Simulation summary

With r2SCAN+rVV10, we obtain for LiAg3Te2 (space group P21) a computed Eg^dir of 0.45 eV.

As measured, LiKSe (P4/nmm) has a volume of 24.62 Å³/atom (diffraction). With r²SCAN, we obtain for LiKSe (space group P4/nmm) a mean atomic volume of 24.4 Å3/atom.

Calculations on SbSBr (space group Pnma) with optB86b-vdW yield a total magnetic moment per atom of 0.00 μB/atom.

In experiments on Al2MgO4 (Fd-3m), the volume is 9.87 Å³/atom (diffraction). Calculations on Al2MgO4 (space group Imma) with r²SCAN yield a mean atomic volume of 9.3 Å3/atom.

With r²SCAN, we obtain for CrVN2 (space group P63/mmc) a mean atomic volume of 8.7 Å3/atom.

Calculations on Ag3OsHo4 (space group Im-3m) with r²SCAN yield a mean atomic volume of 21.8 Å3/atom.

With r²SCAN, we obtain for MgTi2Pd2 (space group I4/mmm) an E_f of -0.57 eV/atom.

With r2SCAN+rVV10, we obtain for ClOF3 (space group Cm) a crystal density of 2.62 g cm⁻³, a decomposition energy ΔEd (compound minus competing phases) of 29 meV/atom and a cohesive energy per atom of 1.94 eV/atom.

Calculations on SnNbMg (space group P4/nmm) with GGA-PBE yield a mean atomic volume of 21.4 Å3/atom.

Calculations on Cr5FeS8 (space group C2/m) with r²SCAN yield a mean atomic volume of 16.9 Å3/atom.

With rev-vdW-DF2, we obtain for BiLiO2 (space group Cc) a total magnetic moment per atom of 0.00 μB/atom.

Calculations on GaO (space group Imm2) with r²SCAN yield a total magnetic moment per atom of 0.00 μB/atom.

With r²SCAN, we obtain for VRuNa2O6 (space group P1) a mean atomic volume of 10.7 Å3/atom.

Calculations on Cs4Tc2TeCl10 (space group I4/mmm) with r2SCAN+rVV10 yield a computed Eg^dir of 1.30 eV.

With r²SCAN, we obtain for Be3Ba2O5 (space group P-42_1m) a total magnetic moment per atom of 0.00 μB/atom.

With a study of an altermagnet's splitting in HSE06 (with r2SCAN+U's k-mesh correction), we obtain for CrF3 (space group Fddd) (remark: from a coarse k-mesh) a mean AM spin splitting at the HSE06 level of 0.037 eV.